{"compound": "Gd2Si2O7", "space_group": "C2/m", "method": "HSE06", "V/N [Å³ per atom]": 13, "observed": "Gd2Si2O7 (P-1): volume 12.29 Å³/atom (diffraction)"}
{"compound": "MnBeZn2O4", "space_group": "I-42m", "system": "uniaxially strained by -0.8% along [110]", "method": "CAM-B3LYP", "lowest q = 0 optical phonon frequency ν_opt (minus sign if imaginary) [cm⁻¹]": 162.8}
{"compound": "InSn7", "space_group": "I-42m", "method": "LDA", "V/N [Å³ per atom]": 26}
{"compound": "HfZrNbTe6", "space_group": "P3m1", "system": "+1.6% (0001) biaxial strain, out-of-plane dimension fixed", "method": "LDA", "electronic density of states near the Fermi level (within about 0.2 eV) [states/eV per atom]": 0.504}
{"compound": "delafossite ScCuO2", "space_group": "R-3m", "method": "PET-OMAD-S (machine-learned potential)", "bulk modulus [GPa]": 143}
{"compound": "Mg2NiAg3", "space_group": "R-3m", "method": "HSE06", "electronic density of states near the Fermi level (within about 0.2 eV) [states/eV per atom]": 0.325}
{"compound": "GeO", "space_group": "Imm2", "system": "at p = 4 GPa", "method": "r2SCAN+rVV10", "lattice parameter a [Å]": 2.940, "b lattice parameter [Å]": 11.81, "cell length c [Å]": 3.733, "crystallographic density Dx [g/cc]": 4.543, "average nearest-neighbor distance [Å]": 1.931, "minimum distance from O to its nearest neighbors [Å]": 1.931}
{"compound": "Sc3PtGa2Al3", "space_group": "P-62m", "method": "PBEsol", "electron-phonon resistivity at 300 K [μΩ cm]": 29}
{"compound": "WGe2", "space_group": "I4/mmm", "method": "mBEEF", "V/N [Å³ per atom]": 15}
{"compound": "Ta2RhPd", "space_group": "P4/mmm", "method": "PBEsol", "bulk modulus [GPa]": 243}
{"compound": "HgGa2PbBr4", "space_group": "C2/m", "method": "HSE06", "theoretical E_gap [eV]": 2.5}
{"compound": "ZrRuAg2", "space_group": "P4/mmm", "method": "r2SCAN+SOC", "V/N [Å³ per atom]": 17}
{"compound": "CaNb2O6", "space_group": "C2/m", "system": "+1% (001) biaxial strain", "method": "r2SCAN", "lowest q = 0 optical phonon frequency ν_opt (minus sign if imaginary) [cm⁻¹]": 135.0, "relative permittivity εr (electronic contribution, averaged over directions)": 3.958, "n_avg (long-wavelength limit, mean over directions)": 1.989, "observed": "unstrained CaNb2O6 (fersmite, Pbcn): refractive index 2.07 (single crystal, least principal value)"}
{"compound": "YAg", "space_group": "Pm-3m", "method": "LDA", "theoretical E_gap [eV]": 0.0, "observed": "band gap 0 eV (B2 (CsCl type), a metal, no gap)"}
{"compound": "Pt3In2S2", "space_group": "R-3m", "method": "r2SCAN", "crystallographic density Dx [g/cc]": 10.79, "average nearest-neighbor distance [Å]": 2.477, "lattice parameter a [Å]": 5.907, "cell length c [Å]": 13.44, "average distance from the Pt site to its 2 nearest neighbors [Å]": 2.325}
{"compound": "Ti6Al2P", "space_group": "P-62m", "method": "PBEsol", "electron-phonon resistivity at 300 K [μΩ cm]": 43}
{"compound": "Ca2TeO", "space_group": "P4/mmm", "method": "PBEsol", "bulk modulus [GPa]": 52}
{"compound": "SrZn2P2", "space_group": "I4/mmm", "method": "HSE06", "remark": "without LO-TO splitting", "highest Γ-point phonon frequency [cm⁻¹]": 306, "observed": "SrZn2P2 (P-3m1): highest zone-centre phonon 313 cm⁻¹ (film, Raman)"}
{"compound": "Nb2WMo", "space_group": "P4mm", "method": "PBEsol", "bulk modulus [GPa]": 238}
{"compound": "kotulskite (PdTe)", "space_group": "P6_3/mmc", "system": "-2.4% (10-10) biaxial strain", "method": "HSE06", "electronic density of states near the Fermi level (within about 0.2 eV) [states/eV per atom]": 0.362, "mean Fermi speed [10⁵ m/s]": 6.918, "strain energy [meV atom⁻¹]": 7.671, "mean in-plane normal stress in the tension-positive convention [GPa]": -2.681}
{"compound": "Zn3ScS4", "space_group": "Cmmm", "method": "HSE06", "electronic density of states near the Fermi level (within about 0.2 eV) [states/eV per atom]": 0.261}
{"compound": "Sr3Se2Te", "space_group": "P-3m1", "method": "B3LYP+SOC", "theoretical E_gap [eV]": 2.7}
{"compound": "ordered AlP0.25Sb0.75", "space_group": "P-4m2", "system": "lattice fixed to that of Ga4PSb3", "method": "MN15-L", "theoretical E_gap [eV]": 1.1}
{"compound": "Ta2Ga", "space_group": "P6_3/mmc", "method": "vdW-DF3-opt2", "remark": "without LO-TO splitting", "highest Γ-point phonon frequency [cm⁻¹]": 230}
{"compound": "SrPt3P", "space_group": "P4mm", "method": "HSE06", "remark": "without LO-TO splitting", "highest Γ-point phonon frequency [cm⁻¹]": 408}
{"compound": "YAuO2", "space_group": "R-3m", "method": "PBEsol", "electron effective mass [m₀]": 0.38}
{"compound": "Mg2Sc2N2SO", "space_group": "I4/mmm", "method": "LDA", "V/N [Å³ per atom]": 12}
{"compound": "Sc2Hf2O7", "space_group": "Fd-3m", "method": "r2SCAN", "heat of formation [eV atom⁻¹]": -3.6}
{"compound": "Cs4AuCuAs2", "space_group": "C2/m", "method": "EV93", "relative permittivity εr (electronic contribution, averaged over directions)": 6.451, "n_avg (long-wavelength limit, mean over directions)": 2.540}
{"compound": "ordered Mg0.25Zn0.75Se", "space_group": "Pm", "method": "vdW-DF3-opt1", "V/N [Å³ per atom]": 23}
{"compound": "InTe", "space_group": "Fm-3m", "system": "-3% uniaxial strain along [111], other dimensions held", "method": "r2SCAN", "electronic density of states near the Fermi level (within about 0.2 eV) [states/eV per atom]": 0.458, "mean Fermi speed [10⁵ m/s]": 9.825, "strain energy [meV atom⁻¹]": 5.888, "axial stress under uniaxial loading (tensile positive) [GPa]": -2.106}
{"compound": "HfMoZrCN2", "space_group": "Cmcm", "system": "at p = 16 GPa", "method": "r2SCAN", "longest N bond length in the first coordination shell [Å]": 2.291, "volume strain εV [%]": -5.114}